When Cu2GaAlO4 (space group P-3m1) is calculated with r2SCAN+rVV10, the Hill-averaged shear modulus G$_{H}$ is 76.55 GPa, the Young's modulus (Voigt–Reuss–Hill average) is 201.9 GPa, the elastic stiffness constant C$_{11}$ is 292.3 GPa, the elastic stiffness constant C$_{12}$ is 89.58 GPa and the elastic stiffness constant C$_{13}$ is 103.5 GPa.
When Cu$_{2}$AgAu (space group P4/mmm, #123) is calculated with PET-OMAD-S (machine-learned potential), the Hill-averaged shear modulus G$_{H}$ is 40.07 GPa, the Young's modulus (Voigt–Reuss–Hill average) is 109.9 GPa, the elastic stiffness constant C$_{11}$ is 193.9 GPa, the elastic stiffness constant C$_{12}$ is 106.0 GPa, the elastic stiffness constant C$_{13}$ is 133.7 GPa and the elastic stiffness constant C$_{33}$ is 154.6 GPa.
We ran PET-OMat-S (machine-learned potential) on HfO$_{2}$ (space group P4$_{2}$/nmc, #137) and found that its Hill-averaged shear modulus G$_{H}$ is 55.23 GPa, its Young's modulus (Voigt–Reuss–Hill average) is 150.1 GPa, its elastic stiffness constant C$_{11}$ is 366.8 GPa, its elastic stiffness constant C$_{12}$ is 224.5 GPa, its elastic stiffness constant C$_{13}$ is 54.81 GPa and its elastic stiffness constant C$_{33}$ is 270.0 GPa. In experiments on HfO2 (P21/c), the shear modulus is 109.2 GPa (powder, sonic resonance at room temperature). In experiments on HfO2 (phase not stated), the Young's modulus is 220 GPa.
We ran PET-OMAD-S (machine-learned potential) on Pb5Ge7 (space group P3) and found that its Hill-averaged shear modulus G$_{H}$ is 16.79 GPa, its Young's modulus (Voigt–Reuss–Hill average) is 44.53 GPa, its elastic stiffness constant C$_{11}$ is 63.35 GPa, its elastic stiffness constant C$_{12}$ is 33.01 GPa, its elastic stiffness constant C$_{13}$ is 28.25 GPa and its elastic stiffness constant C$_{33}$ is 78.70 GPa.